Q: What does GFN1-xTB (tight binding) give for 2H-SiC (space group P6₃mc, hexagonal) (from an initial WZ structure)?
A: The energy relative to the R3m structure is 27.74 meV/atom.

Task: estimate the DFT-PBEsol result for S3 W1 (space group P4/ncc, tetragonal).
Answer: density 4.830 g/cm³, mean distance to the nearest neighbour 2.196 Å, lattice constant a 5.794 Å, lattice constant c 11.47 Å and mean distance from the S site to its first shell of neighbours 2.264 Å

Q: What does PBE+U give for Cr2 Cs2 O7 P2 (space group Imm2, orthorhombic)?
A: The magnetic moment is 0.5 μB per atom.

Q: What does PET-OMAD-S (machine-learned potential) give for C4 Hf2 Nb1 Ta1 (space group Imm2, orthorhombic)?
A: The bulk modulus is 260 GPa.

Task: estimate the DFT-r2SCAN result for Co1 Ni3 Si8 (space group Imma, orthorhombic).
Answer: volume 13 Å³ per atom

Task: estimate the r2SCAN+SOC result for cubic perovskite PbSnO₃ (remark: doubtful).
Answer: hole mass (harmonic mean over directions) 1.386 m_e

Task: estimate the DFT-PBEsol result for CdZnO2 (space group Pmc21).
Answer: longest distance from Cd to its first shell of neighbours 2.220 Å

Task: estimate the DFT-PBE result for oldhamite (CaS).
Answer: mean electronic relative permittivity 4.990, long-wavelength refractive index (mean over directions) 2.234 and birefringence (extraordinary less ordinary index) 0.000

Task: estimate the PET-OMAD-S (machine-learned potential) result for Cd1 Ti2 (space group I4/mmm, tetragonal).
Answer: lowest optical phonon at the zone centre (negative if imaginary) 108.1 cm⁻¹

Task: estimate the PW91 result for C2 N2 Ti3 V1 (space group Cm, monoclinic) ((001) in-plane biaxial strain of -3.6%).
Answer: volume 9 Å³ per atom

Task: estimate the DFT-PBE result for C1 Ca1 O3 (space group Ama2, orthorhombic) ((001)-plane biaxial strain: +2%, cell clamped out of plane).
Answer: mean distance to the nearest neighbour 1.520 Å, shortest distance from Ca to its first shell of neighbours 2.395 Å and longest distance from Ca to its first shell of neighbours 2.490 Å

Q: What does DFT (LDA) give for Co1 Cu1 (space group P-6m2, hexagonal)?
A: The density of states within about 0.2 eV of the Fermi level is 1.184 states/eV per atom, the mean Fermi velocity is 2.824 10⁵ m/s, the spin polarisation near the Fermi level is -67.61 % and the largest spin moment on one atom is 1.473 μB.

Q: What does rev-vdW-DF2 give for NbReS4 (space group P-6m2) (at 2 GPa)?
A: The change in volume is -3.638 %.

Q: What does MACE-MPA-0 (machine-learned potential) give for Hf1 O8 Zr3 (space group C222, orthorhombic) ((100) in-plane biaxial strain of +3%)?
A: The volume is 15 Å³ per atom.

Q: What does PW91 give for Al1 Ru1 Ti2 (space group P4/mmm, tetragonal)?
A: The density of states within about 0.2 eV of the Fermi level is 0.916 states/eV per atom and the mean Fermi velocity is 2.642 10⁵ m/s.

Q: What does DFT-PBEsol give for P2 Pd1 Zr1 (space group P4/nmm, tetragonal)?
A: The formation energy is -0.9 eV per atom.

Task: estimate the revPBE result for wurtzite CuCl (under uniaxial strain of +1.6% in the [1-100] direction).
Answer: electron effective mass 0.29 electron masses
In experiments on unstrained CuCl (γ, F-43m), the electron mass is 0.415 m_e.

Q: What does AM05 give for Cu3 Ni1 (space group Cmmm, orthorhombic) (at p = 1.5 GPa)?
A: The density of states within about 0.2 eV of the Fermi level is 0.500 states/eV per atom and the mean Fermi velocity is 5.524 10⁵ m/s.

Q: What does PBE+D3 give for Al2 S1 Se1 (space group R3m, rhombohedral)?
A: The formation energy is -0.8 eV per atom.

Q: What does DFT-PBEsol give for zinc-blende AlAs ((110)-plane biaxial strain: -4.5%, cell clamped out of plane)?
A: The mean distance to the nearest neighbour is 2.378 Å, the shortest distance from Al to its first shell of neighbours is 2.378 Å and the longest distance from Al to its first shell of neighbours is 2.397 Å.

Task: estimate the DFT-PBE result for Au2 Li7 N3 (space group R-3m, rhombohedral).
Answer: bulk modulus 67 GPa

Q: What does DFT-PBEsol give for H1 I1 La2 Se2 (space group Pmm2, orthorhombic) ((100)-plane biaxial strain: +2%, cell clamped out of plane)?
A: The mean distance to the nearest neighbour is 2.696 Å, the shortest distance from La to its first shell of neighbours is 2.263 Å and the longest distance from La to its first shell of neighbours is 2.403 Å.

Q: What does PBE0@PBE give for thortveitite-type Lu₂Si₂O₇?
A: The computed smallest direct gap is 7.437 eV.
As measured, it has an optical gap of 7.15 eV (10 K, exciton peak in synchrotron VUV luminescence excitation).

Task: estimate the DFT-PBEsol result for N4 Sn3 (space group P31c, trigonal).
Answer: elastic constant C33 185.2 GPa and elastic constant C44 42.39 GPa

Q: What does DFT-r2SCAN give for Ge2 Mo1 Si6 W3 (space group C2/m, monoclinic)?
A: The volume is 14 Å³ per atom.

Q: What does MACE-MPA-0 (machine-learned potential) give for Al2 Nb1 O8 Ta1 (space group Pnc2, orthorhombic) ((100) in-plane biaxial strain of +0.75%)?
A: The energy relative to the unstrained cell is 1.268 meV/atom and the mean in-plane stress, positive in tension is 2.588 GPa.

Q: What does PET-OMAD-S (machine-learned potential) give for Al1 C4 Hf2 Ti1 (space group Pmmm, orthorhombic) (under uniaxial strain of -0.5% in the [100] direction)?
A: The energy relative to the unstrained cell is 0.339 meV/atom and the uniaxial stress, positive in tension is -1.919 GPa.

Task: estimate the vdW-DF-C09 result for O8 Si1 Sn3 (space group P2/m, monoclinic) (at p = 10 GPa).
Answer: electron effective mass 0.24 electron masses

Task: estimate the DFT-PBEsol result for C (space group Fd-3m).
Answer: computed band gap 4.1 eV
In the lab, C (Fd-3m) shows a band gap of 5.4 eV (diamond, 298 K).

Task: estimate the optB86b-vdW result for C2 Si1 Zr1 (space group Cm, monoclinic).
Answer: hole mass (harmonic mean over directions) 1.625 m_e

Task: estimate the PET-OMat-S (machine-learned potential) result for Tl5RbCl5Br (space group Pmmm) (-2.4% biaxial strain in the (001) plane, other dimensions held).
Answer: energy relative to the unstrained cell 5.287 meV/atom and mean in-plane stress, positive in tension -1.053 GPa

Task: estimate the DFT-r2SCAN result for Si5 Sn1 (space group P3m1, trigonal).
Answer: elastic constant C33 180.5 GPa, elastic constant C44 50.81 GPa, Poisson's ratio (Hill average) 0.220, Vickers hardness (empirical estimate) 8.600 GPa, longitudinal speed of sound in a polycrystal 7.031 km/s and transverse speed of sound in a polycrystal 4.214 km/s